We ran r2SCAN+rVV10 on NaBi3S4 [C2/m] and found that its formation enthalpy is -0.48 eV per atom. We ran DFT-PBEsol on Cu5Li2S5 [No. 5] (wavelength: 633, thickness: 10) and found that its minimum principal-axis plasma energy ħω_p,min is 3.70 eV, its principal plasma energy ratio ħω_p,mid/ħω_p,max is 0.92, its energy width ΔE of the transparent range above the lowest plasmon resonance is 0.42 eV, its reflectance (633 nm) is 37 %, its −ε_1/ε_2 at 633 nm is 0.61 and its L* colour parameter is 34. When Ag9Au6KRb2 (110) [No. 62] is calculated with DFT (r2SCAN), the vacuum work function is 3.83 eV. When Ca3O4Y [No. 139] is calculated with DFT-PBEsol, the volumetric mass density is 4.23 g/cm³, the signed distance to the hull of all other phases (positive above) is 35 meV/atom and the electronic density of states at the Fermi level N(E_F) is 0.18 per eV per atom. When As4CaGd2Th [No. 13] is calculated with r2SCAN+rVV10 (remark: the magnetic order is undecided), the max. atomic moment is 7.03 μ_B, the μ_0M_s is 0.00 T, the absolute spin polarisation at the Fermi level is 0.00 % and the min(E_non-FM) − E_FM is -2.4 meV per magnetic atom. We ran DFT (r2SCAN) on Hg3Be4Te7 [C2] and found that its formation enthalpy is -0.33 eV per atom. We ran DFT-PBEsol on ClHfK2Te2 [No. 164] and found that its volumetric mass density is 5.11 g/cm³, its signed distance to the hull of all other phases (positive above) is 33 meV/atom and its electronic density of states at the Fermi level N(E_F) is 0.35 per eV per atom. When O7TiV2 [No. 1] is calculated with r2SCAN+U, of the electrons alone, at long wavelengths, the n is 2.502 and the optical birefringence is 0.331. We ran HSE06+D3 on Cu2O4Sr [No. 69] and found that its calculated band gap E_g is 2.44 eV. When MoPo2 [No. 194] is calculated with r2SCAN+D4, the calculated smallest valence-to-conduction band separation at the same k-point is 0.93 eV. We ran DFT (r2SCAN) on Al2Ga4P4S3 (110) [No. 44] and found that its ionization potential (IP) is 6.29 eV. When BiSe2Ti [No. 166] is calculated with r2SCAN+rVV10, the net transport spin polarization along the majority-spin direction is 0.00 %, the r.m.s. velocity on the Fermi surface is 5.76 10⁵ m/s, the min. plasma freq. over all directions is 2.41 eV, the electron mean free path–resistivity product λρ_0 is 17.5 10⁻¹⁶ Ω m², the best-axis resistivity scaling figure of merit ρ_0 × λ is 13.7 10⁻¹⁶ Ω m² and the resistivity times electron mean free path along the axis where the product is largest is 38.5 10⁻¹⁶ Ω m². When HfS2Se [No. 11] is calculated with HSE06+D3, the calculated band gap E_g is 1.17 eV. We ran hybrid DFT (HSE06) on RbRh5S8 [C2/m] and found that its calculated smallest valence-to-conduction band separation at the same k-point is 1.74 eV. When CaO6V2 [No. 107] is calculated with G₀W₀@r2SCAN (remark: or more), the electron effective mass m* from one-shot GW along the axis of largest mass is 50 m0. When ordered Hg0.5Cd0.5Te0.5Se0.5 [No. 160] (temperature: 300, bands: hse06) is calculated with derived from Boltzmann transport at a constant relaxation time (r2SCAN's bands fitted to HSE06's, with spin-orbit coupling), and from Boltzmann transport with scattering in proportion to the density of states (r2SCAN's bands fitted to HSE06's, with spin-orbit coupling), the S (undoped, T = 300 K, consensus of the CRTA and DOS scattering models) is -67 uV/K. When CaF4Mn [No. 88] is calculated with hybrid DFT (HSE06), the calculated smallest valence-to-conduction band separation at the same k-point is 6.09 eV. We ran DFT (r2SCAN) on Bi2S2Se [No. 166] and found that its volumetric mass density is 6.57 g/cm³, its signed distance to the hull of all other phases (positive above) is 38 meV/atom and its cohesive energy (E_coh) is 2.99 eV per atom. We ran hybrid DFT (HSE06) on BaF2O3W [No. 31] and found that its atomic volume is 16.9 A^3/atom. When IrKO2 [No. 194] (temperature: 300) is calculated with DFT (r2SCAN), the κ_L,c(300 K) from DFT (r2SCAN) + phonon BTE is 5.78 W m⁻¹ K⁻¹. We ran DFT (r2SCAN) on LuPO4 [Cmcm] and found that its atomic volume is 11.6 A^3/atom. As measured, LuPO4 (I41/amd) has a volume of 11.44 Å³/atom (298 K, diffraction). When As2CuLaZn [No. 156] is calculated with DFT (r2SCAN), the bulk modulus is 80 GPa. We ran r2SCAN+rVV10 on FeHf4S8 [No. 216] and found that its max. atomic moment is 2.81 μ_B, its μ_0M_s is 0.00 T, its absolute spin polarisation at the Fermi level is 0.00 % and its min(E_non-FM) − E_FM is -6 meV per magnetic atom. When CeCmO4 [No. 123] is calculated with hybrid DFT (HSE06), the calculated smallest valence-to-conduction band separation at the same k-point is 1.49 eV. When PtTe8 [No. 69] is calculated with r2SCAN, for the best-conducting or the mean polarisation (remark: above a zero of ε1 at 0.26 eV that is too damped to count), the energy ħω_pl of the lowest plasma resonance (highest-conductivity or mean polarisation) is 17.67 eV. When As3Ga4Ge [No. 121] is calculated with DFT (r2SCAN), the calculated band gap E_g is 0.00 eV. When Mg5ZrTa2N8 [C2/m] is calculated with DFT (r2SCAN), the formation enthalpy is -1.36 eV per atom. When O6RuTiY [No. 11] is calculated with DFT (r2SCAN), the magnetic moment per atom is 0.00 μ_B/atom. We ran hybrid DFT (HSE06) on FO2Y [No. 187] and found that its calculated smallest valence-to-conduction band separation at the same k-point is 4.93 eV. We ran r2SCAN+rVV10 on F3RhSn3 [No. 167] and found that its magnetic moment per atom is 0.00 μ_B/atom. When GeSSe (010) [No. 9] is calculated with DFT (r2SCAN), the surface energy per unit area is 0.55 J/m^2. When F2V [No. 59] is calculated with r2SCAN+U+rVV10, the calculated band gap E_g is 2.35 eV.